DFT results

| Crystal | Symmetry | System | Theory | Remark | Result | lab value |
|---|---|---|---|---|---|---|
| MgWO4 | I41/a | - | DFT-HSE06 | - | calculated band gap 4.48 eV | MgWO4 (P2/c): optical gap 4.17 eV (at an unstated temperature, by ultraviolet–visible spectroscopy, on a sample made by solid-state reaction) |
| tetragonal GeTe2 | P42/mnm | - | SOGGA11 | - | density of states within about 0.2 eV of the Fermi level 0.834 states/eV per atom | - |
| tetragonal Ag2Au3 | I4/mmm | - | DFT-HSE06 | without LO-TO splitting | highest zone-center phonon frequency 145 cm⁻¹ | - |
| hexagonal LaTeCl | P63mc | - | GW (G₀W₀@PBE) | - | calculated band gap 3.87 eV | - |
| CdAsO2Cl | P21/m | on the lattice of CdSbO2Cl | DFT-HSE06 | - | calculated band gap 3.41 eV | - |
| MgAg2SiS4 | P-42m | - | DFT-PBEsol | doubtful | lattice thermal conductivity along the c axis at 300 K 0.985 W/(m K) | - |
| CuMoF6 | R-3 | - | DFT-r2SCAN | without LO-TO splitting | highest zone-center phonon frequency 563 cm⁻¹ | - |
| tetragonal Ga3Co4Ge | P4/mmm | - | DFT-PBEsol | - | lattice constant a 2.846 Å; lattice constant c 11.44 Å; density 9.278 g/cm³; mean distance to the nearest neighbour 2.455 Å | - |
| BaTeI | Immm | - | DFT-HSE06 | - | calculated band gap 1.70 eV | - |
| rhombohedral TlLi2PBr6 | R-3 | - | AM05 | - | formation energy -0.93 eV per atom | - |
| monoclinic HgMn2MgTe4 | Pm | - | DFT-PBEsol | not the ground state | density of states within about 0.2 eV of the Fermi level 0.080 states/eV per atom; spin polarisation near the Fermi level 2.14 %; largest spin moment on one atom 4.378 μB | - |
| trigonal Mo2ZrSiC4 | P3m1 | +1% (10-10) biaxial strain, out-of-plane dimension fixed | PET-OMat-S (machine-learned potential) | - | energy relative to the unstrained cell 3.136 meV/atom; mean in-plane stress, positive in tension 3.790 GPa | - |
| CuSbS | Pmn21 | - | DFT-PBEsol | - | density of states within about 0.2 eV of the Fermi level 0.345 states/eV per atom; shear modulus (Hill average) 24.28 GPa; Young's modulus (Hill average) 66.58 GPa; Poisson's ratio (Hill average) 0.371; longitudinal speed of sound in a polycrystal 4.322 km/s; transverse speed of sound in a polycrystal 1.956 km/s | - |
| Pt5In | P-62m | -0.8% biaxial strain in the (0001) plane | DFT-HSE06 | without LO-TO splitting | highest zone-center phonon frequency 179 cm⁻¹ | - |
| cubic VSi | P213 | in the WSi lattice | OFR2 | - | density of states within about 0.2 eV of the Fermi level 0.539 states/eV per atom | - |
| monoclinic InKRb2Br4 | P2/m | - | PET-OMAD-S (machine-learned potential) | - | volume 37.3 Å³ per atom | - |
| tetragonal Sn3Ge2C | I-4m2 | -1% strain applied along the [001] axis | DFT-PBEsol | without LO-TO splitting | highest zone-center phonon frequency 435 cm⁻¹ | - |
| hcp Ir | P63/mmc | - | DFT-r2SCAN | - | volume 14.3 Å³ per atom | Ir (Fm-3m): volume 14.15 Å³/atom (diffraction) |
| orthorhombic Mg3GeO | Imma | - | MACE-MPA-0 (machine-learned potential) | doubtful | elastic Debye temperature 486.7 K | - |
| K2Pt3Te4 | Fmmm | - | DFT-HSE06 | - | calculated smallest direct gap 1.607 eV | - |
| Fr2K3Cl5 | C2/m | - | DFT-HSE06 | - | density 3.222 g/cm³; mean distance to the nearest neighbour 3.179 Å; lattice constant a 16.69 Å; lattice constant b 4.720 Å; lattice constant c 11.95 Å; β of the conventional cell 125.8 ° | - |
| orthorhombic NaNO2 | Imm2 | - | DFT-PBEsol | - | lowest optical phonon at the zone centre (negative if imaginary) 130.9 cm⁻¹ | - |
| tetragonal Al2Cu2PtIrTa2 | P-4m2 | - | PET-MAD-S 1.6 (machine-learned potential) | - | lowest optical phonon at the zone centre (negative if imaginary) -33.89 cm⁻¹ | - |
| tetragonal RhV2Si2 | P4/mbm | in the Ti2RhSi2 lattice | HISS | - | density of states within about 0.2 eV of the Fermi level 0.221 states/eV per atom; spin polarisation near the Fermi level -31.91 %; largest spin moment on one atom 1.648 μB | - |